Computed values

YSc₄Ir₅ in P4/mmm by SevenNet-l3i5 (machine-learned potential) (remark: without LO-TO splitting) → top zone-centre optical mode 308 cm⁻¹
Mn₈Si in I4/mmm by r2SCAN (remark: without LO-TO splitting) → top zone-centre optical mode 354 cm⁻¹
Zn₂Ga₂Al₃ in C2/m by PBEsol (remark: without LO-TO splitting) → top zone-centre optical mode 281 cm⁻¹
Fe₅Ni₆Cu in Cmmm by EAM (force field) (remark: without LO-TO splitting) → top zone-centre optical mode 298 cm⁻¹
Ca₃Mg₂Al₇ in C2/m by PET-MAD-S 1.6 (machine-learned potential) (remark: without LO-TO splitting) → top zone-centre optical mode 342 cm⁻¹
HfIrIn in P-62m by PET-MAD-S 1.6 (machine-learned potential) (remark: without LO-TO splitting) → top zone-centre optical mode 214 cm⁻¹
ZnGeN₂ in R3m by PET-MAD-S 1.6 (machine-learned potential) (remark: without LO-TO splitting) → top zone-centre optical mode 800 cm⁻¹; vs experiment: ZnGeN2 (Pna21): highest zone-centre phonon 785.9 cm⁻¹ (single crystal, polarized micro-Raman)
CaCuBi in P63mc by PBEsol (remark: without LO-TO splitting) → top zone-centre optical mode 224 cm⁻¹
Ca₂MnI₆ in P-31m by rVV10 (remark: without LO-TO splitting) → top zone-centre optical mode 197 cm⁻¹
HfAuIn in Cmcm by PBEsol (remark: without LO-TO splitting) → top zone-centre optical mode 166 cm⁻¹
Ac₂Cu₂O₅ in C2/m by MACE-MPA-0 (machine-learned potential) (remark: without LO-TO splitting) → top zone-centre optical mode 543 cm⁻¹
Ca3Ni2Ga3 in C2/m by MACE-MPA-0 (machine-learned potential) (remark: without LO-TO splitting) → top zone-centre optical mode 254 cm⁻¹